## ZrBr (C2/m)
PBE results
average volume per atom: 26.4 Å³ per atom
lab value: ZrBr (R-3m): volume = 24.86 Å³/atom (diffraction)

## rhombohedral CaSm₄Ni₂B₆ (#166), compare: mixture
LDA results
remark: 4f levels left out
DFT-LDA atomic volume: 15.20 Å³ per atom
LDA formation energy: -0.463 eV per atom

## trigonal PbHg₂Cl₆ (#162)
r2SCAN+rVV10 results
K0: 39 GPa

## MnO (I-4m2)
PBE results
largest site-resolved magnetic moment: 3.66 μ_B
saturation magnetisation μ_0M_s: 0.00 T
Fermi-level spin polarization magnitude: 0.0 %
magnetic energy difference ΔE = E_other − EFM (lowest-energy other order): -403 meV per magnetic atom
lab value: MnO (rock-salt, Fm-3m): ordered moment = 4.7 μB (for Mn)

## AgCrS2 (R-3m)
r2SCAN results
average volume per atom: 19.6 Å³ per atom
lab value: AgCrS2 (R3m): volume = 17.93 Å³/atom (4 K, diffraction)

## SrSiN2 (P21/c)
r2SCAN results
average volume per atom: 13.8 Å³ per atom
lab value: volume = 13.81 Å³/atom (diffraction)

## tetragonal Tl₂FeAuCl₆ (#139)
r2SCAN+U+rVV10 results
magnetic moment: 0.00 Bohr magnetons per atom

## monoclinic Li₂CuCl₄ (#12)
r2SCAN+rVV10 results
calculated density: 2.80 g/cm3
signed distance to the hull of all other phases (positive above): 11 meV/atom
E_coh: 3.35 eV per atom

## orthorhombic Cs₄CaCdSe₄ (#23)
HSE06, on r2SCAN+rVV10's cells results
rate of change of the HSE06 band gap with pressure: 157 meV per GPa
HSE06 bandgap deformation potential dE_g/dlnV: -3.22 eV

## orthorhombic KCoS₂ (#63)
r2SCAN results
average volume per atom: 23.1 Å³ per atom

## rhombohedral Tl₂Hf(BO₃)₂ (#166)
HSE06 results
magnetic moment: 0.00 Bohr magnetons per atom

## TlCdF3 (Pm-3m)
r2SCAN results
average volume per atom: 17.1 Å³ per atom

## ThReOsP2 (I-4m2)
r2SCAN results
magnetic moment: 0.00 Bohr magnetons per atom

## orthorhombic KAuSe₂ (#47)
HSE06 results
calculated VBM–CBM gap: 0.50 eV

## trigonal LaPrN₂ (#156), compare: mixture
PBE results
remark: 4f levels left out
DFT-PBE atomic volume: 21.64 Å³ per atom
PBE formation energy: -1.240 eV per atom

## tetragonal Lu₃O₄Cl (#123)
HSE06 results
calculated smallest valence-to-conduction band separation at the same k-point: 2.92 eV

## monoclinic Ge₃O₄F₄ (#4)
r2SCAN+rVV10 results
calculated smallest valence-to-conduction band separation at the same k-point: 3.04 eV

## monoclinic N₂O₆I₂ (#5)
HSE06 results
calculated smallest valence-to-conduction band separation at the same k-point: 3.19 eV

## orthorhombic Rb₂Mn₃S₄ (#72)
PBE results
calculated density: 3.54 g/cm3
signed distance to the hull of all other phases (positive above): -103 meV/atom
E_coh: 3.77 eV per atom
lab value: density = 3.37 g/cm³ (orthorhombic, Cs2Mn3S4 type, single crystal, pycnometry)

## trigonal K₂Al₂As₂O₇ (#164)
HSE06 results
calculated VBM–CBM gap: 5.63 eV

## trigonal LaTiTaO₆ (#149)
r2SCAN results
K0: 150 GPa

## CsRbPtAs2 (I4/m)
HSE06 results
calculated VBM–CBM gap: 1.34 eV

## LiMn2O4 (Imma)
r2SCAN results
formation energy from the elements: -2.15 eV per atom
lab value: LiMn2O4 (Fd-3m): formation enthalpy = -1381 kJ/mol, or -2.044 eV/atom (298 K)

## tetragonal Co₃Fe₉O₁₆ (#115)
r2SCAN+U results
calculated smallest valence-to-conduction band separation at the same k-point: 1.69 eV

## orthorhombic Zr₄FeOsB₄ (#25)
PBE results
calculated density: 8.36 g/cm3
signed distance to the hull of all other phases (positive above): 59 meV/atom
E_coh: 7.02 eV per atom
DOS at the Fermi level: 0.31 per eV per atom

## hexagonal EuPdTe (#194)
PBE results
magnetic moment: 2.33 Bohr magnetons per atom

## orthorhombic LiTaMoO₆ (#18)
HSE06 results
calculated VBM–CBM gap: 4.86 eV

## monoclinic Tl₃AgSe₂ (#14)
HSE06 results
calculated VBM–CBM gap: 0.54 eV

## tetragonal ScNbSb (#139)
r2SCAN results
average volume per atom: 21.2 Å³ per atom

## hexagonal Li₇Rh (#194)
r2SCAN results
magnetic moment: 0.00 Bohr magnetons per atom

## cubic Ba₂BeH₆ (#225)
r2SCANh results
calculated VBM–CBM gap: 3.33 eV

## NaNiF4 (I4/mcm)
r2SCAN+U results
average volume per atom: 11.6 Å³ per atom